Q: What does r²SCAN give for molybdenum mononitride (space group No. 194)?
A: The lattice constant a is 2.846 Å, the lattice constant c is 11.39 Å, the density is 9.141 g/cm³, the mean distance to the nearest neighbour is 2.156 Å, the shortest distance from Mo to its first shell of neighbours is 2.138 Å and the longest distance from Mo to its first shell of neighbours is 2.211 Å.
When MoN (hexagonal) is measured, the density is 9.2 g/cm³ (298 K).

Q: What does r²SCAN give for Sn3Si3C8 (space group R3m) (at 4.5 GPa)?
A: The lattice constant a is 3.227 Å, the lattice constant c is 55.52 Å, the density is 5.336 g/cm³, the mean distance to the nearest neighbour is 1.885 Å, the shortest distance from C to its first shell of neighbours is 1.577 Å and the longest distance from C to its first shell of neighbours is 2.186 Å.

Task: estimate the r2SCAN+D3(BJ) result for C18H8N4Te2 (space group C2/m) (+2% biaxial strain in the (001) plane).
Answer: lattice constant a 11.24 Å, lattice constant b 19.31 Å, lattice constant c 3.328 Å, density 2.486 g/cm³, mean distance to the nearest neighbour 1.273 Å and shortest distance from N to its first shell of neighbours 1.304 Å

Q: What does r²SCAN give for Au₂AgIn₂Sn (space group No. 160)?
A: The lattice constant a is 4.604 Å, the lattice constant c is 22.62 Å, the density is 10.20 g/cm³, the mean distance to the nearest neighbour is 2.787 Å, the shortest distance from Sn to its first shell of neighbours is 2.768 Å and the longest distance from Sn to its first shell of neighbours is 3.322 Å.

Q: What does HSE give for Rb₂LaReN₄ (space group No. 82)?
A: The lattice constant a is 6.279 Å, the density is 5.248 g/cm³ and the mean distance to the nearest neighbour is 2.191 Å.

Q: What does r2SCAN+D3(BJ) give for C₇H₉NO₂S (space group No. 1) (at 2 GPa)?
A: The lattice constant a is 4.790 Å, the lattice constant b is 7.988 Å, the lattice constant c is 9.461 Å, the density is 1.673 g/cm³, the mean distance to the nearest neighbour is 1.158 Å and the shortest distance from N to its first shell of neighbours is 1.016 Å.
In experiments on C7H9NO2S (P1), a = 5.156, b = 8.325, c = 9.858 Å (single crystal, 295 K, single-crystal X-ray diffraction, on the paper's own axes).

Q: What does HSE06+D3 give for C18H10Cl2 (space group P-1) (at 3 GPa)?
A: The lattice constant a is 3.555 Å, the lattice constant b is 8.239 Å, the lattice constant c is 18.95 Å, the density is 1.798 g/cm³, the mean distance to the nearest neighbour is 1.204 Å and the shortest distance from Cl to its first shell of neighbours is 1.707 Å.
In the lab, C18H10Cl2 (P-1) shows a = 3.861, b = 8.664, c = 19.686 Å (single crystal, 293 K, single-crystal X-ray diffraction, on the paper's own axes).

Q: What does r²SCAN give for PtPd2Zn6 (space group C2/m) (-1.5% biaxial strain in the (001) plane)?
A: The lattice constant a is 8.800 Å, the lattice constant b is 3.813 Å, the lattice constant c is 8.065 Å, the density is 10.60 g/cm³, the mean distance to the nearest neighbour is 2.586 Å and the shortest distance from Pd to its first shell of neighbours is 2.570 Å.